Simulation summary

Crystal  Symmetry  Case  Method  Volume per atom [Å3/atom]  experiment
CuPt-ordered GaInSb2  R3m, rhombohedral  -  GGA-PBE  33.3  -
LaOS  Cmce, orthorhombic  -0.75% uniaxial strain along [100]  GGA-PBEsol  18.8  unstrained LaOS (Cmce): volume 19.43 Å³/atom (diffraction)
Ge2SSe3Sn2  Pm, monoclinic  at 4 GPa  rev-vdW-DF2  22.6  -
LuAu2In  Fm-3m  -  PET-OMat-S (machine-learned potential)  20.5  volume 19.84 Å³/atom (diffraction)
Li2N2Sn  P-3m1, trigonal  -  r²SCAN+rVV10  9.9  -
SiGe2N4  P21/m  -  MACE-MPA-0 (machine-learned potential)  11.9  -
AsIn2N  P-4m2, tetragonal  -  PET-MAD-S 1.6 (machine-learned potential)  21.2  -
hafnia  P42/nmc, tetragonal  at 6 GPa  DFT-LDA  10.3  HfO2 (P21/c) at ambient pressure: volume 11.53 Å³/atom (diffraction)
C10Si8SnTi  R3m, rhombohedral  -  GGA-PBEsol  11.1  -
Cl6K2PbSn  P4/mmm, tetragonal  -  MACE-MPA-0 (machine-learned potential)  35.8  -
BaSrHfNbO6  Pmmm  -  vdW-DF2  14.9  -
Pb4S3Se  Pmmm, orthorhombic  -1.2% biaxial strain in the (001) plane  GGA-PBEsol  26.0  -
scandium aluminate  R32, rhombohedral  -1% uniaxial strain along [0001]  PET-OMAD-S+D3(BJ) (machine-learned potential)  9.8  unstrained ScAlO3 (Pnma): volume 9.30 Å³/atom (diffraction)
CaCu5-type Cu5La  -  -  SevenNet-l3i5 (machine-learned potential)  15.8  -
Cd3Cu3P4  P-42m, tetragonal  -  PET-OMat-S (machine-learned potential)  19.7  -
Pb2SeTe4Zn3  Imm2, orthorhombic  -  PET-MAD-S 1.6 (machine-learned potential)  33.6  -
4H diamond (C)  P63/mmc  -0.8% uniaxial strain along [0001]  SCC-DFTB (tight binding)  5.6  unstrained C (Fd-3m): volume 5.67 Å³/atom (293 K, diffraction)
AlN5Sc4  R-3m, rhombohedral  -1% uniaxial strain along [11-20]  PET-OMat-S (machine-learned potential)  10.9  -
HfMoSe4  P-4m2, tetragonal  -  GGA-PBE  22.2  -
HfTiRuN3  P3m1  -  GGA-PBE  10.4  -
CrGaO4Rb  Imm2, orthorhombic  -  PBE+U  18.1  -
GaInO6Sc2  R3, rhombohedral  -  GGA-PBEsol  11.4  -
Cs2GeI6Sr  P4/mmm, tetragonal  at 1.5 GPa  PET-OMat-S (machine-learned potential)  45.2  -
HfO8TiV2  Cmm2, orthorhombic  -  r²SCAN  10.6  -